Simulation summary

Zr2NiSn (P21/m); DFT-HSE06; computed VBM–CBM gap: 0.00 eV
Cs2P2Si (Ibam, #72); DFT-PBEsol (remark: without LO-TO splitting); highest optical phonon frequency at Γ: 471 cm⁻¹
In3BN3P (P3m1), +2% biaxial strain in the (11-20) plane; DFT-r2SCAN; (11-20) out-of-plane strain: -1.331 %
AlAs3In5P3 (P3m1, #156); DFT-PBEsol; elastic stiffness constant C13: 35.67 GPa; elastic stiffness constant C33: 119.3 GPa; elastic stiffness constant C44: 27.36 GPa; Hill-averaged Poisson ratio: 0.289; Vickers hardness (empirical model): 4.707 GPa; polycrystalline longitudinal sound velocity: 4.620 km s⁻¹
intermetallic HfPdCuIn (F-43m, #216); DFT-r2SCAN; electronic density of states near the Fermi level (within about 0.2 eV): 0.359 states/eV per atom; mean carrier speed at the Fermi energy: 5.444 10⁵ m/s; modulus of rigidity (Hill average): 43.89 GPa; VRH-averaged elastic modulus E: 120.1 GPa; elastic stiffness constant C11: 175.6 GPa; elastic stiffness constant C12: 139.5 GPa
Re2STe3 (P-3m1); DFT-HSE06 (remark: doubtful: it includes the strain energy of another functional's geometry); enthalpy of formation: 0.10 eV per atom
palladium tin fluoride (PdSnF6) (R-3, #148); rSCAN; electronic density of states near the Fermi level (within about 0.2 eV): 0.902 states/eV per atom
TiPt4Al (Cmmm), +3% biaxial strain in the (001) plane, other dimensions held; DFT-HSE06 (remark: without LO-TO splitting); highest optical phonon frequency at Γ: 344 cm⁻¹
intermetallic Ag5Sn (P-62m, #189), under biaxial strain of -1% in the (0001) plane; DFT-r2SCAN; V/N: 18.0 A^3/atom
MgPbS4SnZn (P2/m, #10); CHGNet 0.3.0 (machine-learned potential); V/N: 21.2 A^3/atom
half-Heusler GeInLi; optB88-vdW; computed VBM–CBM gap: 0.00 eV
Ge4Sn (R3m, #160); r2SCAN+SOC; enthalpy of formation: 0.05 eV per atom
Mg2YZn4 (I4/mmm); DFT-HSE06 (remark: doubtful: it includes the strain energy of another functional's geometry); enthalpy of formation: -0.21 eV per atom
intermetallic InTiZnGa (Pmmm, #47); DFT-r2SCAN; electronic density of states near the Fermi level (within about 0.2 eV): 0.288 states/eV per atom; mean carrier speed at the Fermi energy: 6.740 10⁵ m/s; free-carrier plasma energy averaged over all directions: 4.912 eV; ρ_0λ averaged over transport directions: 15.74 10⁻¹⁶ Ω m²
cesium sodium zinc oxide (CsNaZnO2) (C2/c, #15); r2SCAN+D3(BJ); hole effective mass m_h* harmonically averaged over directions: 1.821 mₑ
strontium palladium gold silicide (SrPdAuSi2) (I-4m2, #119), under uniaxial strain of +1.2% in the [110] direction; DFT-r2SCAN; V/N: 19.2 A^3/atom
strontium oxide (SrO2) (Cmcm, #63); LDA+SOC; V/N: 16.4 A^3/atom [experiment: SrO2 (I4/mmm): volume = 13.76 Å³/atom (diffraction)]
intermetallic Rh2CuPb (Fm-3m, #225); DFT-PBEsol; softest optical mode frequency at q = 0 (negative if unstable): 149.0 cm⁻¹
Al2InP2Sb (Cm, #8); DFT-r2SCAN; hole effective mass m_h* harmonically averaged over directions: 0.234 mₑ; frequency of the highest optical mode at Γ in the computed cell: 415.9 cm⁻¹
Ag8Te3Se (P1); DFT-r2SCAN; enthalpy of formation: -0.10 eV per atom
intermetallic W4RhAl5 (P4/m, #83); DFT-r2SCAN; density: 10.90 g/cm^3; average nearest-neighbor distance ⟨d_NN⟩: 2.610 Å; a: 7.245 Å; lattice constant c: 2.825 Å; mean distance d_avg of the 8 nearest atoms from the W site: 2.749 Å
scandium gallium aluminum nitride (ScGaAlN3) (Imm2, #44), uniaxial ε_[010] = +1.5%, ε_⊥ = 0; revPBE0; computed VBM–CBM gap: 3.70 eV
AsCd2Sb3Sn2 (C2, #5), under uniaxial strain of +3% in the [100] direction; DFT-r2SCAN (remark: without LO-TO splitting); highest optical phonon frequency at Γ: 199 cm⁻¹
arsenopyrite-type IrN2; DFT-HSE06; computed lowest direct bandgap: 1.844 eV